ZnMnO<sub>3</sub> (R-3)
functional: derived from the RPA on the spins' coupling (on r2SCAN+U's orbitals)
remark: too small to rank the orders
E<sub>FM</sub> − E<sub>AFM</sub> for the lowest antiparallel configuration (RPA): -1.9 meV per magnetic atom

La12Co5In (Immm)
functional: r²SCAN
shear modulus G: 15 GPa
Young's modulus: 39 GPa

LaPt2Si2 (P4/nmm)
functional: r²SCAN
volume per atom: 18.3 Å³/atom

MnGa2F6 (Pnma)
functional: r2SCAN+U
maximum local magnetic moment: 4.24 Bohr magnetons
net magnetization: 0.00 T
ferromagnetic stabilization energy relative to the lowest competing magnetic order: -2 meV per magnetic atom

V<sub>3</sub>Te<sub>2</sub> (I4/mmm)
functional: r²SCAN
remark: the magnetic order is undecided
net spin moment: 0.32 μ_B/atom

MnIr<sub>2</sub>Ga<sub>4</sub> (R-3m)
functional: r²SCAN
remark: the magnetic order is undecided
net spin moment: 0.49 μ_B/atom

Ca<sub>2</sub>TiSnSi<sub>2</sub>O<sub>10</sub> (P-1)
functional: r2SCAN+rVV10
E<sub>f</sub>: -3.09 eV per atom

beta-B2O3 (Cmc21)
functional: the RPA on the bulk modulus (on r2SCAN's orbitals)
random phase approximation (RPA) bulk modulus B: 178.4 GPa
experiment: bulk modulus = 169 GPa (powder, synchrotron X-ray diffraction in a diamond anvil cell)

Ba<sub>3</sub>Ca<sub>2</sub>Si<sub>2</sub>N<sub>6</sub> (C2/c)
functional: r²SCAN
shear modulus G: 36 GPa
Young's modulus: 93 GPa

Mg<sub>2</sub>Pt<sub>3</sub>O<sub>8</sub> (P6<sub>3</sub>mc)
functional: r2SCANh
volume per atom: 11.3 Å³/atom

MgAl2GeN4 (I-42m)
functional: HSE06
volume per atom: 11.0 Å³/atom

Sc<sub>6</sub>OsO<sub>12</sub> (R-3)
functional: r²SCAN
E<sub>f</sub>: -3.27 eV per atom